[HSE06@PBE] ClFSr (P4/nmm): computed electronic band gap = 7.28 eV
[revTPSS] Ca₃Ga (Fm3̄m): computed electronic band gap = 0.00 eV
[DFT (PBEsol)] β-O₇Si₂Y₂ (C2/m), +2% strain applied along the [001] axis: computed electronic band gap = 4.88 eV
[DFT (PBE)] CaFeMnP₂ (I4̄m2), under biaxial strain of +2% in the (001) plane: computed electronic band gap = 0.00 eV
[MS2] GeNi₂Pt₂Si₃ (Pm), under biaxial strain of +1.6% in the (001) plane: computed electronic band gap = 0.00 eV
[HSE06@PBE] HfO₄Zr (Pmmn), under biaxial strain of -1% in the (001) plane: computed electronic band gap = 6.31 eV
[HSE06@PBE] GeSb₂Te₄, ultrathin sheet: computed electronic band gap = 0.75 eV
[DFT (PBE)] SSeZn₂ (P3m1): computed electronic band gap = 1.20 eV
[revPBE+D3(BJ)] CsI₈Rb (Pc), under biaxial strain of +2% in the (001) plane: computed electronic band gap = 1.71 eV
[TPSS] O₈Ti₃Zr (C222): computed electronic band gap = 2.48 eV
[HSE03] rock-salt BeTe: computed electronic band gap = 0.00 eV; vs measured: BeTe (F-43m): band gap 2.8 eV (indirect)
[HSE06@PBE] HfWO5 (Pmm2), +2% biaxial strain in the (001) plane: computed electronic band gap = 1.74 eV
[GW (G₀W₀@PBE)] BiH₆KMg (P3m1): computed electronic band gap = 4.13 eV
[DFT (PBE)] ClScTe, ultrathin sheet, using the GaTeCl cell parameters: computed electronic band gap = 1.97 eV
[r2SCAN+D4] Au₂MgS₄Si (Pmn2₁): computed electronic band gap = 2.17 eV
[r2SCAN meta-GGA] GaN₃ScY (P3m1), using the YScInN₃ cell parameters: computed electronic band gap = 1.33 eV
[DFT (PBE)] S₅SeZn₆ (P3m1), (0001)-plane biaxial strain: -3%, cell clamped out of plane: computed electronic band gap = 1.79 eV
[PBE+D3(BJ)] zinc-blende CdTe, under biaxial strain of +1.2% in the (001) plane: computed electronic band gap = 0.58 eV; vs measured: unstrained CdTe (zincblende, F-43m): band gap 1.4 eV
[HSE06@PBE] GaHgSeTe (C2): computed electronic band gap = 1.54 eV
[revPBE] CdCs₂O₆S₂ (R3̄m) (remark: doubtful: it relaxed to a cell whose proportions differ from the given one's by over 8%): computed electronic band gap = 2.88 eV
[PBE+D3(BJ)] NbS₈W₃ (P6̄m2): computed electronic band gap = 0.00 eV
[r2SCAN meta-GGA] BaO₆Sc₂Sn (R32), external pressure of 16 GPa: computed electronic band gap = 1.77 eV
[PBEsol+D3] Ga₈GeO₁₆Sn (P1̄), (010)-plane biaxial strain: -3%, cell clamped out of plane: computed electronic band gap = 2.69 eV
[r2SCAN0] alpha-Si3N4 (P31c), +1% biaxial strain in the (0001) plane: computed electronic band gap = 7.07 eV; vs measured: unstrained Si3N4 (P31c): optical gap 5.6 eV (powder, diffuse reflectance edge)